First-principles data

LuVO4 (Cmcm)
functional: DFT (PBEsol)
volume per atom: 14 Å³/atom
observed: LuVO4 (I41/amd): volume 12.80 Å³/atom (298 K, diffraction)

AgAuCuSbSe4 (P222)
functional: r2SCAN meta-GGA
volume per atom: 23 Å³/atom

Sc2Fe3Ir (R-3m)
functional: HSE06 hybrid DFT
total magnetic moment per atom: 1.2 Bohr magnetons per atom

CaSb2S3O (Cm)
functional: SevenNet-0 (machine-learned potential)
volume per atom: 25 Å³/atom

IrCuZn4Si2 (P-6m2)
functional: DFT-LDA
calculated E_g: 0.0 eV

ZrCuGa5 (P4/mmm)
functional: mBEEF
average DOS within approximately ±0.2 eV of the Fermi level: 0.357 states/eV per atom

RbLiZnF6 (P312), [0001] axis strained uniaxially by +1.5%
functional: r2SCAN meta-GGA
volume per atom: 16 Å³/atom

TiAgZnGa (P4mm)
functional: PBEsol+DMFT
largest long-lived d-shell local moment in the paramagnetic state: 0.249 Bohr magnetons
largest instantaneous d-shell magnetic moment: 1.690 Bohr magnetons
quasiparticle mass enhancement: 1.221